According to DFT-PBEsol, ordered Cd0.5Zn0.5Se [P3m1] has a cell volume per atom of 25 A^3/atom.

At the PET-OMAD-S (machine-learned potential) level, HgCa [R-3m] shows a cell volume per atom of 26 A^3/atom.

According to PET-OMAD-S (machine-learned potential), zinc blende Si0.5Ge0.5 has a cell volume per atom of 21 A^3/atom.

At the revPBE level, 2H-elemental silver (uniaxial [1-100] strain of +2%) shows a cell volume per atom of 18 A^3/atom. In the lab, unstrained Ag (P63/mmc) shows a volume of 17.81 Å³/atom (diffraction).

At the PET-OMat-S (machine-learned potential) level, heazlewoodite (nickel subsulphide) shows a cell volume per atom of 13 A^3/atom. Experiment gives it a volume of 13.60 Å³/atom (diffraction).

At the DFT-PBEsol level, MoSi2-type AlAu2 [I4/mmm] shows a cell volume per atom of 16 A^3/atom.

According to DFT-PBEsol, rock-salt TiN [Fm-3m] (at 5 GPa) has a cell volume per atom of 9 A^3/atom. In the lab, TiN (Fm-3m) at ambient pressure shows a volume of 9.49 Å³/atom (diffraction).

At the PET-OMAD-S (machine-learned potential) level, epsilon-FeSi [P213] (at 1.5 GPa) shows a cell volume per atom of 11 A^3/atom.

According to PET-OMAD-S (machine-learned potential), PtAg [P4/mmm] has a cell volume per atom of 16 A^3/atom.

At the DFT-PBEsol level, TiP2 [P6/mmm] shows a cell volume per atom of 14 A^3/atom.

According to DFT-PBEsol, ordered CdTe0.75S0.25 [P-43m] has a cell volume per atom of 32 A^3/atom.

At the GFN1-xTB (tight binding) level, ordered In0.5Ga0.5N [R3m] (uniaxial [0001] strain of +1.2%) shows a cell volume per atom of 15 A^3/atom.